Within HSE06, Ba$_{2}$HfSnO$_{6}$ [P4/mmm] is found to have a calculated band gap of 5.17 eV.
Within HSE06, Bi$_{4}$O$_{7}$ [P2$_{1}$2$_{1}$2$_{1}$] is found to have a calculated band gap of 1.95 eV. In the lab, Bi4O7 (P-1) shows a band gap of 1.89 eV (optical gap quoted from earlier work).